First-principles data

Crystal  Space group  Case  Method  Remark  Result  experiment
ordered Co2Si0.5Ge0.5  P4/mmm, tetragonal  -  LDA  doubtful: it includes the strain energy of another functional's geometry  excess enthalpy over a mechanical mixture of Fm-3m Co2Si and Fm-3m Co2Ge -1.390 meV per atom  -
magnesium telluride  P3m1, trigonal  -  TASK  -  calculated band gap E_g 4.66 eV  MgTe (phase not stated): band gap = 3.49 eV
WTaRuNi  Pmmm, orthorhombic  fixed WMoRuNi cell  optPBE-vdW  -  electronic density of states near the Fermi level (within about 0.2 eV) 0.720 states/eV per atom; avg. Fermi velocity v_F 5.014 10⁵ m/s; maximum site-projected spin moment 0.000 Bohr magnetons  -
bismuth oxytelluride  I4/mmm, tetragonal  +0.8% equibiaxial strain in (001)  MACE-MPA-0 (machine-learned potential)  -  strain energy 1.261 meV per atom; mean in-plane normal stress in the tension-positive convention 1.214 GPa  -
ordered Hg0.25Zn0.75Se0.5Te0.5  P3m1, trigonal  -  Stillinger-Weber (force field)  without LO-TO splitting  highest phonon wavenumber at q = 0 (without LO–TO splitting) 316 cm-1  -
Pt5InGa  P4/mmm, tetragonal  -  SCAN  -  electronic density of states near the Fermi level (within about 0.2 eV) 0.628 states/eV per atom  -
indium(II) sulfide  Pnnm, orthorhombic  +1.6% equibiaxial strain in (001)  r2SCAN  -  lattice parameter a 4.792 Å; lattice parameter b 10.82 Å; cell parameter along the c axis 3.943 Å; mass per unit volume 4.771 g/cm3; mean nearest-neighbor separation 2.544 Å; minimum distance from S to its nearest neighbors 2.544 Å  InS (orthorhombic, Pnnm): a = 4.451, b = 10.65, c = 3.946 Å (single crystal, 275 K, single-crystal X-ray diffraction, on the paper's own axes); unstrained InS (Pnnm): density = 5.18 g/cm³
Ti6ZnAs2  P-62m  -  PBEsol  -  calculated band gap E_g 0.00 eV  -
CrNi5  F-43m  -  PBEsol  not the ground state  E_form 0.19 eV atom⁻¹  -
VTa2B2  P4/mbm, tetragonal  fixed VMo2B2 cell  r2SCAN  -  mean nearest-neighbor separation 2.141 Å; average nearest-neighbor distance at the 6-coordinate Ta site 2.347 Å  -
lanthanum(II) bromide  R3m, rhombohedral  +2.4% equibiaxial strain in (0001)  HSE06+D3(BJ)  -  volume per atom 32.7 Å^3/atom  unstrained LaBr2 (P63/mmc): volume = 33.71 Å³/atom (diffraction)
Y3Co2Zn  P4/mmm, tetragonal  -  MACE-MPA-0 (machine-learned potential)  without LO-TO splitting  highest phonon wavenumber at q = 0 (without LO–TO splitting) 176 cm-1  -